{"compound": "orthorhombic WMoS4", "space_group": "#59", "method": "PBE+D3(BJ)", "lattice constant a [Å]": 3.152, "cell parameter along the b axis [Å]": 12.10, "unit-cell parameter c [Å]": 5.459, "calculated density [g/cm3]": 6.509, "average nearest-neighbor distance ⟨d_NN⟩ [Å]": 2.402, "avg. interlayer spacing [Å]": 6.050}
{"compound": "trigonal Ga3Al3N5P", "space_group": "#156", "system": "gallium-site germanium (site 2 of 3), 1/9 substitution", "method": "PBE", "electronic DOS in a window of about ±0.4 eV centered on the Fermi energy [states/eV per atom]": 0.118}
{"compound": "monoclinic SnPb5S4Se2", "space_group": "#10", "system": "neutral antisite tin on the selenium sublattice (site 1 of 2), 24-atom host supercell, chemical potentials taken from the elemental phases", "method": "PBEsol", "E_form [eV]": 2.33}
{"compound": "ZrOsP", "space_group": "P31m", "system": "Se substituting for P (next to 6 Os and 3 Zr), 1 in 9", "method": "MACE-MPA-0 (machine-learned potential)", "ΔE_sub [eV]": 1.79}
{"compound": "trigonal Pb6S5Se", "space_group": "#164", "method": "PET-OMat-S (machine-learned potential)", "bulk modulus [GPa]": 48}
{"compound": "alpha-HgI2", "space_group": "#137", "system": "two-dimensional crystal, 3-layer stack", "method": "HSE06@PBE", "ionization energy [eV]": 6.59}
{"compound": "rock-salt ZnO", "space_group": "#225", "system": "(001) face, t_film = 10.8 Å", "method": "HSE06@PBE", "electron affinity (EA) [eV]": 4.24, "lab value": "ZnO (wurtzite, P63mc): electron affinity = 4.35 eV"}
{"compound": "W4S3O5", "system": "neutral S vacancy (site 1 of 2) in a sheet, 36-atom cell", "method": "r2SCAN", "remark": "doubtful", "ionization energy [eV]": 5.39}
{"compound": "Cr", "system": "slab model of the (111) surface, about 11 Å thick, with cobalt in place of the outermost chromium", "method": "PBEsol", "average nearest-neighbor distance ⟨d_NN⟩ [Å]": 2.347, "vertical distance between the top and bottom atoms [Å]": 10.17, "shortest interatomic distance between a substituted site and the remainder of the film [Å]": 2.240}
{"compound": "tetragonal SnSi2Ge3", "space_group": "#119", "system": "tin-site indium, 1/5 substitution", "method": "PBE", "ΔE_sub [eV]": 0.41}
{"compound": "trigonal LiAuSn2", "space_group": "#164", "system": "(10-10) face, t_film = 15.0 Å", "method": "rev-vdW-DF2", "remark": "doubtful", "work function [eV]": 4.00}
{"compound": "monoclinic In3Al2P2As3", "space_group": "#8", "system": "indium-site lead (next to 1 As and 3 P), 1/9 substitution", "method": "LDA", "remark": "doubtful: it includes the strain energy of another functional's geometry", "ΔE_sub [eV]": 1.47}
{"compound": "monoclinic BaTiS3", "space_group": "#6", "system": "neutral native titanium interstitial, supercell of 30 atoms", "method": "PBE", "largest host-atom relaxation distance [Å]": 0.971}
{"compound": "Al3As2Sb", "space_group": "Imm2", "system": "(100) surface, 4.1 Å film", "method": "PBEsol+D3(BJ)", "ionization energy [eV]": 5.34}
{"compound": "CrB", "system": "slab model of the (001) surface, about 7 Å thick, with iron in place of the outermost chromium", "method": "PBEsol", "work function [eV]": 4.72}
{"compound": "orthorhombic Ti3MoAl8", "space_group": "#38", "system": "neutral interstitial carbon, supercell of 36 atoms", "method": "r2SCAN", "electronic DOS in a window of about ±0.4 eV centered on the Fermi energy [states/eV per atom]": 0.502}
{"compound": "orthorhombic RuCo2PtAl4", "space_group": "#65", "system": "neutral antisite cobalt on the platinum sublattice, -1.5% biaxial strain in the (001) plane ({100} in the parent tetragonal cell), 32-atom supercell", "method": "TPSS", "electronic DOS in a window of about ±0.4 eV centered on the Fermi energy [states/eV per atom]": 0.350}
{"compound": "Sn3C2Ge", "space_group": "P3m1", "method": "MS2", "electronic DOS in a window of about ±0.4 eV centered on the Fermi energy [states/eV per atom]": 0.178}
{"compound": "B11 TiAg", "space_group": "#129", "system": "silver-site gold, 1/16 substitution", "method": "PET-OMat-S (machine-learned potential)", "ΔE_sub [eV]": -0.63}
{"compound": "In4GaAs5", "space_group": "Imm2", "method": "PBEsol+D3(BJ)", "E_f [eV/atom]": -0.17}
{"compound": "trigonal Y3C2I", "space_group": "#164", "system": "neutral iodine vacancy, 24-atom host supercell, chemical potentials taken from the elemental phases", "method": "PET-OMat-S (machine-learned potential)", "E_form [eV]": 2.61}
{"compound": "trigonal CaAl2Si2", "space_group": "#164", "system": "(11-20) face, t_film = 4.2 Å", "method": "PBEsol+D3", "electron affinity (EA) [eV]": 3.69}
{"compound": "trigonal In3AsSb2", "space_group": "#164", "system": "(10-10) face, t_film = 10.6 Å", "method": "r2SCAN", "remark": "doubtful: it includes the strain energy of another functional's geometry", "surface energy σ [J/m^2]": 0.56}
{"compound": "cation-ordered wurtzite Zn3WN4", "method": "HSE06@PBE", "computed E_gap [eV]": 3.88, "lab value": "band gap = 4.0 eV (powder, diffuse reflectance)"}